Simulation summary

ferroselite (FeSe2) / DFT (PBEsol) / P-wave velocity: 6.09 km s⁻¹ / transverse sound velocity vt: 3.73 km s⁻¹ / Debye characteristic temperature: 484 K [measured: Debye temperature = 366 K (calorimetric, near 0 K, from T^3 law)]
RbC8 [Fddd] / rVV10 / P-wave velocity: 8.76 km s⁻¹ / transverse sound velocity vt: 5.28 km s⁻¹ / Debye characteristic temperature: 333 K [measured: Debye temperature = 361.9 K (calorimetric, low-temperature calorimetry)]
InSb-I / vdW-DF3-opt2 / P-wave velocity: 3.43 km s⁻¹ / transverse sound velocity vt: 1.87 km s⁻¹ / Debye characteristic temperature: 187 K [measured: longitudinal speed of sound = 3.4 km/s, transverse speed of sound = 1.91 km/s (293 K), Debye temperature = 202 K]
diamond-cubic Ge [Fd-3m] / SCAN / P-wave velocity: 5.22 km s⁻¹ / transverse sound velocity vt: 3.20 km s⁻¹ / Debye characteristic temperature: 368 K [measured: longitudinal speed of sound = 5.5 km/s (single crystal), transverse speed of sound = 3.26 km/s, Debye temperature = 360 K (diamond, mean value)]
fluorite CdF2 [Fm-3m] / r2SCAN meta-GGA / P-wave velocity: 5.01 km s⁻¹ / Debye characteristic temperature: 327 K [measured: longitudinal speed of sound = 4.838 km/s (fluorite, 295 K, Hill average of single-crystal constants, ultrasonic pulse), Debye temperature = 322.7 K (fluorite, 295 K, from elastic constants, Hill average of single-crystal constants, ultrasonic pulse)]
LuNiSi3 [Cmmm] / RPBE / P-wave velocity: 5.86 km s⁻¹ / transverse sound velocity vt: 3.48 km s⁻¹ / Debye characteristic temperature: 452 K
YB6 [Pm-3m] / rVV10 / P-wave velocity: 8.64 km s⁻¹ / transverse sound velocity vt: 4.59 km s⁻¹ / Debye characteristic temperature: 646 K [measured: Debye temperature = 706 K (CaB6-type cubic, single crystal, calorimetric, low-temperature specific heat)]
B3 AlP / BEEF-vdW / P-wave velocity: 8.04 km s⁻¹ / transverse sound velocity vt: 4.61 km s⁻¹ / Debye characteristic temperature: 550 K [measured: Debye temperature = 687 K (300 K)]
rhombohedral Sb / BEEF-vdW / P-wave velocity: 2.77 km s⁻¹ / transverse sound velocity vt: 1.64 km s⁻¹ / Debye characteristic temperature: 154 K [measured: longitudinal speed of sound = 3.4 km/s, transverse speed of sound = 1800 m/s (α-As type), Debye temperature = 200 K (calorimetric, heat capacity Debye fit)]
chalcopyrite SnCdAs2 / rev-vdW-DF2 / P-wave velocity: 3.81 km s⁻¹ / transverse sound velocity vt: 2.02 km s⁻¹ / Debye characteristic temperature: 218 K [measured: transverse speed of sound = 2.06 km/s, Debye temperature = 234.4 K (T to 0 K)]
stibnite Sb2S3 [Pnma] / r2SCAN+rVV10 / P-wave velocity: 3.34 km s⁻¹ / transverse sound velocity vt: 1.92 km s⁻¹ / Debye characteristic temperature: 209 K [measured: Debye temperature = 310 K (orthorhombic)]
skutterudite CoSb3 / vdW-DF3-opt2 / P-wave velocity: 4.72 km s⁻¹ / transverse sound velocity vt: 2.81 km s⁻¹ / Debye characteristic temperature: 323 K [measured: longitudinal speed of sound = 4.59 km/s (skutterudite, 298 K, 99.5% dense), transverse speed of sound = 2.643 km/s, Debye temperature = 307 K (skutterudite)]
Ni2NbSn [Fm-3m] / vdW-DF3-opt2 / P-wave velocity: 4.98 km s⁻¹ / transverse sound velocity vt: 2.01 km s⁻¹ / Debye characteristic temperature: 265 K [measured: Debye temperature = 208 K (calorimetric, low-temperature specific heat)]
C40 VSi2 / r2SCAN+rVV10 / P-wave velocity: 9.28 km s⁻¹ / transverse sound velocity vt: 5.88 km s⁻¹ / Debye characteristic temperature: 831 K [measured: longitudinal speed of sound = 8.76 km/s (by ultrasonic measurement), transverse speed of sound = 5.54 km/s (by ultrasonic measurement), Debye temperature = 660 K (calorimetric, low-temperature specific heat)]
ZB InAs / revTPSS / P-wave velocity: 3.95 km s⁻¹ / transverse sound velocity vt: 2.14 km s⁻¹ / Debye characteristic temperature: 231 K [measured: longitudinal speed of sound = 4.35 km/s, transverse speed of sound = 2.35 km/s, Debye temperature = 249 K (sphalerite)]
SnMn3 [P63/mmc] / vdW-DF2 / P-wave velocity: 4.18 km s⁻¹ / transverse sound velocity vt: 2.24 km s⁻¹ / Debye characteristic temperature: 296 K
γ-CuI [F-43m] / vdW-DF3-opt2 / P-wave velocity: 3.29 km s⁻¹ / transverse sound velocity vt: 1.57 km s⁻¹ / Debye characteristic temperature: 172 K [measured: longitudinal speed of sound = 2.797 km/s (zincblende, single crystal, 300 K, Hill average of single-crystal constants, ultrasonic pulse), Debye temperature = 181 K (zincblende)]
hexagonal ReB2 / vdW-DF-cx / P-wave velocity: 7.52 km s⁻¹ / transverse sound velocity vt: 4.68 km s⁻¹ / Debye characteristic temperature: 731 K [measured: Debye temperature = 738 K (polycrystal, 300 K, from elastic constants, resonant ultrasound spectroscopy)]
bcc Ta / SCAN / P-wave velocity: 4.04 km s⁻¹ / transverse sound velocity vt: 1.79 km s⁻¹ / Debye characteristic temperature: 231 K [measured: longitudinal speed of sound = 4.1 km/s (bcc), transverse speed of sound = 2.031 km/s (298 K, quasi-isotropic), Debye temperature = 230 K (approximate value)]
β-GaS [P63/mmc] / DFT-LDA / P-wave velocity: 4.03 km s⁻¹ / transverse sound velocity vt: 2.35 km s⁻¹ / Debye characteristic temperature: 256 K [measured: Debye temperature = 215 K (hexagonal)]
YbB6 [Pm-3m] / revPBE / P-wave velocity: 6.79 km s⁻¹ / transverse sound velocity vt: 3.80 km s⁻¹ / Debye characteristic temperature: 530 K [measured: Debye temperature = 274 K]
Bi2Ca [Cmcm] / BEEF-vdW / P-wave velocity: 2.65 km s⁻¹ / transverse sound velocity vt: 1.42 km s⁻¹ / Debye characteristic temperature: 146 K [measured: Debye temperature = 157 K (orthorhombic ZrSi2 type, single crystal, calorimetric, low-temperature specific heat in 500 Oe)]
Yb [Fm-3m] / vdW-DF-cx / P-wave velocity: 2.79 km s⁻¹ / transverse sound velocity vt: 1.11 km s⁻¹ / Debye characteristic temperature: 105 K [measured: Yb (fcc, Fm-3m): longitudinal speed of sound = 1820 m/s; Yb (phase not stated): Debye temperature = 120 K (low-temperature limit, approximate)]
La2S3 [Pnma] / r2SCAN+rVV10 / P-wave velocity: 5.03 km s⁻¹ / transverse sound velocity vt: 2.72 km s⁻¹ / Debye characteristic temperature: 308 K [measured: Debye temperature = 317 K (α)]